First-principles data

When CoPd (C2/m) (-0.5% biaxial strain in the (100) plane) is calculated with PBE, the net magnetization is 1.10 μ_B/atom. Measurements on unstrained CoPd (Fm-3m) find a saturation moment per atom of 1.16 μB (extrapolated to 0 K and infinite field, magnetic induction).
We ran PBE on Sr₃Ru₂SnO₉ (No. 65) ((001) in-plane biaxial strain of -0.75%) and found that its net magnetization is 0.28 μ_B/atom.
We ran HSE06 on LiCoPO4 (I-4) and found that its net magnetization is 0.43 μ_B/atom. Measurements on LiCoPO4 (olivine, orthorhombic, Pnma) find a saturation moment per atom of 0.5143 μB (along b, pulsed-field magnetization).
When cobalt monogermanide (CoGe) (No. 166) ((112̄0) in-plane biaxial strain of +1%) is calculated with PBEsol, the net magnetization is 0.14 μ_B/atom.
We ran PBEsol on MnCoPd₂ (No. 47) ((100) in-plane biaxial strain of +1.2%) and found that its net magnetization is 1.60 μ_B/atom.
When sodium manganese dioxide (NaMnO₂) (No. 2) (+1% [001] uniaxial strain, lateral dimensions fixed) is calculated with vdW-DF, the net magnetization is 0.00 μ_B/atom.
When Fe₃Pt₂Co₃ (No. 115) is calculated with PBE, the net magnetization is 1.77 μ_B/atom.
We ran PBEsol on Zr₂VC (No. 194) and found that its net magnetization is 0.28 μ_B/atom.
When RhCo (P3m1) (-2.4% biaxial strain in the (0001) plane) is calculated with PBEsol, the net magnetization is 0.85 μ_B/atom.
We ran PBE on cesium hexachlororuthenate(IV) (Cs₂RuCl₆) (No. 225) ([001] axis strained uniaxially by -0.75%) and found that its net magnetization is 0.22 μ_B/atom.
When Cr₂SeO₆ (No. 136) is calculated with PBE+U, the net magnetization is 0.00 μ_B/atom.
We ran PBE on Pb₂RuSnO₆ (No. 123) and found that its net magnetization is 0.13 μ_B/atom.
We ran r2SCAN on Fe₂Ni (No. 164) and found that its net magnetization is 2.07 μ_B/atom.
When Cu₂NiSe₃ (No. 187) (at a pressure of 6 GPa) is calculated with PBEsol (remark: doubtful: the smearing may have much effect on the result), the net magnetization is 0.00 μ_B/atom.
We ran PBE on CoPdNi (No. 156) and found that its net magnetization is 0.93 μ_B/atom.
We ran LDA (VWN) on Fe2CoPdNi4 (C2/m) (+1.5% uniaxial strain along [010]) and found that its net magnetization is 1.27 μ_B/atom.
When VCl2 (C2/m) (+4.5% shear strain between [010] and [001]) is calculated with HSE06, the net magnetization is 0.00 μ_B/atom.
When GaVAs₂I₂ (No. 8) is calculated with PBE+D3(BJ), the net magnetization is 0.13 μ_B/atom.
We ran PBE on calcium ruthenium trioxide (CaRuO₃) (No. 74) and found that its net magnetization is 0.37 μ_B/atom.
We ran SCAN on MnPtAgPb (No. 215) and found that its net magnetization is 1.13 μ_B/atom.
When K2Co2Ge2O7 (Ama2) is calculated with r2SCAN, the net magnetization is 0.00 μ_B/atom.
When V₂AgB₂ (No. 63) is calculated with PBE, the net magnetization is 0.00 μ_B/atom.
When HfMnPb₂Si₂ (No. 12) (keeping the NbMnPb₂Si₂ lattice) is calculated with SCAN, the net magnetization is 0.59 μ_B/atom.
When RuPd2Co3Si3 (Amm2) is calculated with PBEsol, the net magnetization is 0.23 μ_B/atom.